DFT results

(010)-oriented Sr$_3$Au$_2$Ga$_4$ surface (C2/m), 4.5 Å thick | HSEsol | density of states N(E) averaged over approximately E$_F$ ± 0.2 eV 0.321 states/eV per atom
(010)-oriented Mg$_2$Cd$_2$S$_3$Se surface (Cm), 6.2 Å thick | sX-LDA | electron affinity 3.7 eV
ordered IrIn$_{0.5}$Ga$_{0.5}$ (P4/mmm), lead at the gallium position, substituted fraction x = 1/8 | r2SCAN | density of states N(E) averaged over approximately E$_F$ ± 0.4 eV 0.296 states/eV per atom
CrIr$_5$, (10-10) surface slab, ~12 Å thick ({11-20} of the parent hexagonal lattice), outermost Ir replaced by Ni | PBEsol | net spin moment 0.1 Bohr magnetons per atom
(100)-oriented Ca$_3$Rh surface (Pnma), 7.6 Å thick | SevenNet-l3i5 (machine-learned potential) | specific surface energy 0.4 J/m^2
wolframite indium tantalate (P2/c) | BLYP | calculated largest energy gap near the Fermi level 3.732 eV | calculated HOMO-LUMO energy gap ΔE$_{HL}$ 3.732 eV
cubic zinc peroxide, magnesium at the zinc position, 25% Mg-doped | GW (G₀W₀@r2SCAN) | calculated largest energy gap near the Fermi level 5.649 eV | calculated HOMO-LUMO energy gap ΔE$_{HL}$ 5.649 eV; vs measured: ZnO2 (Pa-3): band gap = 4.5 eV (nanostructure, optical measurement)
TiSn4Se10 (P-3m1), neutral H interstitial, 45-atom cell, from the pure elements | rVV10 | defect formation enthalpy ΔH$_f$ 0.5 eV